* ordered W₀.₅Mo₀.₅Te₂, isolated sheet, biaxially strained in plane by +0.5%: HSE06@PBE EA 3.28 eV
* N₆NbTi₅ (space group C2/m, monoclinic): PBEsol min. Nb–1NN distance 2.160 Å, longest center-to-vertex distance in the Nb coordination polyhedron 2.170 Å
* thortveitite-type In₂O₇Si₂, biaxially strained by +2% in the (001) plane, cell otherwise fixed: HSE06@PBE calculated smallest direct gap 4.341 eV
* calcite-type BGaO₃ (space group R-3c, rhombohedral), (0001) in-plane biaxial strain of +1.2%: r²SCAN volume per atom 8.7 Å3/atom; vs measured: unstrained BGaO3 (R-3c): volume 8.53 Å³/atom (100 K, diffraction)
* ordered ZnSe₀.₅Te₀.₅ (space group R3m, rhombohedral), under uniaxial strain of +1% in the [0001] direction: r²SCAN unit-cell edge length a 4.161 Å, unit cell dimension c 20.60 Å, calculated density 5.442 g/cm³, average distance from each atom to its closest neighbor 2.510 Å, min. Se–1NN distance 2.461 Å, longest center-to-vertex distance in the Se coordination polyhedron 2.521 Å
* Li₂TaTe₂ (space group P-4m2, tetragonal): PET-OMat-S (machine-learned potential) (remark: doubtful: it relaxed to a cell whose proportions differ from the given one's by over 8%) stiffness matrix element C11 18.12 GPa, stiffness matrix element C12 28.53 GPa, stiffness matrix element C13 23.07 GPa, stiffness matrix element C33 39.40 GPa, stiffness matrix element C44 2.25 GPa
* Al₂CuRh (space group P4/mmm, tetragonal), (001) in-plane biaxial strain of -1%: PET-OMAD-S (machine-learned potential) (remark: without LO-TO splitting) highest Γ-point phonon frequency 360 1/cm
* GeSiO4 (space group I-4), -1.5% biaxial strain in the (110) plane: HSE06@PBE calculated band-gap energy 6.35 eV
* NbP₂Sc (space group Pmc2₁, orthorhombic): PBEsol DOS within ~0.4 eV of EF 0.541 states/eV per atom
* ordered In₀.₂Ga₀.₆Al₀.₂P (space group R3m, rhombohedral): optB88-vdW calculated smallest direct gap 1.046 eV
* PtS₂SiZn₃ (space group R-3m, rhombohedral): LDA calculated band-gap energy 0.00 eV
* CNNbTa (space group P4/mmm, tetragonal), (100) in-plane biaxial strain of -2.4%: LAK DOS within ~0.2 eV of EF 0.377 states/eV per atom, average Fermi velocity 9.083 10⁵ m/s
* Co₂Fe₃ (space group I4/mmm, tetragonal): PBEsol DOS within ~0.2 eV of EF 0.702 states/eV per atom, spin polarization near the Fermi level -59.54 %, maximum atom-resolved spin moment 2.683 Bohr magnetons
* In2AlPAs2 (space group Cm): B3LYP calculated band-gap energy 2.03 eV
* Ag₅Sb (space group R32, rhombohedral): PBEsol DOS within ~0.2 eV of EF 0.304 states/eV per atom
* LiInO2 (space group I41/amd), -3.6% biaxial strain in the (001) plane: PBEsol (remark: without LO-TO splitting) highest Γ-point phonon frequency 643 1/cm